With HSE06, we obtain for NbPtAg4 (F-43m) (on the lattice of NbPtCu4) (remark: without LO-TO splitting) a maximum zone-center phonon frequency (no LO-TO splitting) of 537 cm^-1.
With optB88-vdW, we obtain for TiRh2Ga (P4/mmm) a DOS within ~0.2 eV of E_F of 0.690 states/eV per atom and a mean Fermi speed of 3.862 10⁵ m/s.
Calculations on LiZn2GaSe4 (I-42m) with r²SCAN yield a min. optical phonon freq. at Γ (imag. as negative) of 75.29 cm^-1.
Calculations on Ti3InSi2 (P4/mmm) (using the Ti3InAl2 cell parameters) with HSE06 yield a calculated energy band gap of 0.00 eV.
With GLLB-SC, we obtain for Cd4As5P3 (P2) a calculated energy band gap of 0.79 eV.
With r²SCAN, we obtain for Cu2SiS2Te (Imm2) (at 12 GPa) a longest S–X distance (X = first-shell neighbor) of 2.206 Å and a relative volume variation of -11.27 %.
Calculations on InGa2Sb3 (Cmc2_1) with AK13 yield a CBM effective mass of 0.03 mₑ.
With HSE06, we obtain for BaCaCu2Zn2 (P-3m1) a DOS within ~0.2 eV of E_F of 0.533 states/eV per atom.
Calculations on Ta2VFeCo2 (C2/m) with r²SCAN yield a DOS within ~0.2 eV of E_F of 1.110 states/eV per atom.
Calculations on Cd2SnPbSb4 (I-4) with MACE-MPA-0 (machine-learned potential) yield an atomic volume of 36.5 A^3/atom.
With PET-OMat-S (machine-learned potential), we obtain for RhPt2Sn (P4/mmm) (+1.2% uniaxial deformation along [110]) a strain-induced change in total energy of 1.666 meV atom⁻¹ and an applied uniaxial stress (σ > 0 for tension) of 2.679 GPa.
With N12, we obtain for FePdPt2 (P4/mmm) (uniaxial strain ∥ [110]: +1.5%, transverse dimensions constant) a min. optical phonon freq. at Γ (imag. as negative) of 91.46 cm^-1.
Calculations on TiZr2MoN4 (P3m1) with HSE06 yield a DOS within ~0.2 eV of E_F of 0.238 states/eV per atom, a degree of spin polarisation around E_F of -4.15 % and a maximum spin magnetic moment on a single atom of 0.466 μB.
Calculations on MgSeO4 (magnesium selenate) (I-4) with r2SCAN+D3(BJ) yield a heat of formation of -1.53 eV per atom. Measurements on MgSeO4 (phase not stated) find a formation enthalpy of -968.51 kJ/mol (298 K).
With PBEsol, we obtain for Ba2MnTeO6 (Fm-3m) (remark: not the ground state) a maximum spin magnetic moment on a single atom of 4.092 μB. As measured, it has an ordered moment of 4.34 μB (for Mn, 2.1 K, neutron powder diffraction).
With r²SCAN, we obtain for NbCoGa2 (P4/mmm) a DOS within ~0.2 eV of E_F of 0.375 states/eV per atom, a mean Fermi speed of 5.321 10⁵ m/s, a degree of spin polarisation around E_F of -2.29 % and a maximum spin magnetic moment on a single atom of 0.823 μB.